When Cd2HgSe3 [Cc] is calculated with DFT-HSE06, the calculated min. direct gap is 0.93 eV and the calculated energy gap including spin-orbit interaction is 0.81 eV. We ran r2SCANh on LiAg7Hf4P8O32 [P1] and found that its calculated min. direct gap is 3.77 eV, its calculated energy gap including spin-orbit interaction is 3.72 eV, its ρ is 5.10 g/cc and its E_hull (compound itself excluded from the hull) is 41 meV/atom. When La2ZnO4 [Cmce] is calculated with DFT-HSE06, the calculated min. direct gap is 3.12 eV and the calculated energy gap including spin-orbit interaction is 3.12 eV. Measurements on InSe (hexagonal layered) find a smallest direct gap of 1.4 eV. We ran r2SCAN+rVV10 on InSe (indium(II) selenide) [I4/mcm] and found that its calculated min. direct gap is 0.07 eV. We ran DFT-HSE06 on SnHgAg2TeSe3 [P1] and found that its calculated min. direct gap is 0.79 eV and its calculated energy gap including spin-orbit interaction is 0.68 eV. When SrSiN2 (P21/c) is measured, the band gap is 4.2 eV (powder, diffuse reflectance) and the optical gap is 4.2 eV (roughly, at an unstated temperature). We ran DFT-HSE06 on SrSiN2 [P21/c] and found that its calculated min. direct gap is 4.22 eV and its calculated energy gap including spin-orbit interaction is 4.08 eV. We ran DFT-HSE06 on ThBa6O8 [Fm-3m] and found that its calculated min. direct gap is 4.09 eV. When Mo2TbRbO8 [C2/c] is calculated with DFT-HSE06 (remark: 4f levels left out), the calculated min. direct gap is 4.85 eV and the calculated energy gap including spin-orbit interaction is 4.83 eV. When Cs2TeSe4 [C2/m] is calculated with DFT-HSE06, the calculated min. direct gap is 1.88 eV. We ran DFT-HSE06 on ZnAg2SiTe4 [I-42m] and found that its calculated min. direct gap is 0.96 eV and its calculated energy gap including spin-orbit interaction is 0.72 eV. When CuGaSeS (I-42d) is measured, the optical gap is 1.92 eV (temperature not clearly stated, probably 77 K, absorption). When CuGaSeS [I212121] is calculated with DFT-HSE06, the calculated min. direct gap is 1.74 eV and the calculated energy gap including spin-orbit interaction is 1.71 eV. When ordered Mg0.25Cd0.75Te [P-4m2] is calculated with DFT-HSE06, the calculated min. direct gap is 1.95 eV. When Cu5Er4K3Te10 [Pmn21] is calculated with DFT-HSE06 (remark: 4f levels left out), the calculated min. direct gap is 1.06 eV and the calculated energy gap including spin-orbit interaction is 0.93 eV. When HgAg2SiTe2Se2 [C2] is calculated with DFT-HSE06, the calculated min. direct gap is 1.01 eV. We ran DFT-HSE06 on CuC6O4N6H4 [P21/c] and found that its calculated min. direct gap is 4.70 eV. When VCl3·6H2O [P21/c] is calculated with DFT-HSE06, the calculated min. direct gap is 3.46 eV. When ZrCuKS3 (Cmcm) is measured, the band gap is 1.4 eV (powder, diffuse reflectance). When ZrCuKS3 [Cmcm] is calculated with DFT-r2SCAN, the calculated min. direct gap is 0.85 eV. When YNa5O4 [Pbca] is calculated with HSEsol, the calculated min. direct gap is 3.88 eV, the ρ is 2.88 g/cc and the E_hull (compound itself excluded from the hull) is 60 meV/atom. When NpBaO4 [Pbcm] is calculated with r2SCAN+U, the calculated min. direct gap is 2.46 eV. Measurements on CdTe (P63mc) find a density of 5.9 g/cm³ (wurtzite, 300 K). Measurements on CdTe (P63mc) find a band gap of 1.47 eV (film, UV-Vis absorption). When hexagonal cadmium(II) telluride [P63mc] is calculated with HSE06+D3, the calculated min. direct gap is 1.72 eV, the calculated energy gap including spin-orbit interaction is 1.42 eV, the ρ is 5.95 g/cc and the E_hull (compound itself excluded from the hull) is 5 meV/atom. When Ge4(CO3)Cl6·H2O [P21/m] is calculated with DFT-HSE06, the calculated min. direct gap is 4.42 eV. We ran DFT-HSE06 on CoBa3O5 [Pnma] and found that its calculated min. direct gap is 2.09 eV. We ran HSEsol on Ge38Sb7PI8 [R3] and found that its calculated min. direct gap is 1.81 eV, its calculated energy gap including spin-orbit interaction is 1.66 eV, its ρ is 6.17 g/cc and its E_hull (compound itself excluded from the hull) is 3 meV/atom. When La3O7P [C2/m] is calculated with DFT-HSE06, the calculated min. direct gap is 5.57 eV.